First-principles data

We ran HSEsol on Ga₄NSb₃ (Pmm2, #25) and found that its V/N is 22.8 Å3/atom. When the cobalt aluminum germanide Co₃Al₂Ge (Cmmm, #65) is calculated with r2SCAN, the V/N is 11.5 Å3/atom. When the Zr-Ta-Ir-Rh compound Zr₆Ta₃Ir₂Rh (Cmmm, #65) (+2.25% isotropic strain within the (100) plane) is calculated with PET-OMAD-S (machine-learned potential), the V/N is 18.8 Å3/atom. When CMo₂N₃Nb₂ (Pmm2, #25) is calculated with vdW-DF-cx, the V/N is 10.4 Å3/atom. We ran PET-OMat-S (machine-learned potential) on the gallium aluminum phosphide GaAl₂P₃ (I4̄m2, #119) and found that its V/N is 20.9 Å3/atom. When Sc2CaSnO6 (R3) is calculated with PBEsol, the V/N is 12.3 Å3/atom. When chlorine (Cl) (P2₁/c, #14) is calculated with rVV10, the V/N is 26.2 Å3/atom. Experiment gives Cl (Cmce) a volume of 28.35 Å³/atom (100 K, diffraction). We ran PBEsol on orthorhombic tridymite (silica) (C222₁, #20) and found that its V/N is 15.3 Å3/atom. Experimentally, SiO2 (C2221) has a volume of 15.08 Å³/atom (diffraction). We ran r2SCAN on MgCd2S3 (Immm) and found that its V/N is 19.5 Å3/atom. When AlGa₃N₃Sb (Cm, #8) is calculated with HSE06, the V/N is 14.5 Å3/atom. We ran mBEEF on Rb2AgAuS2 (P-6m2) and found that its V/N is 27.6 Å3/atom. When Be2SiGeP3Sb (P1) is calculated with SCAN+rVV10, the V/N is 18.6 Å3/atom.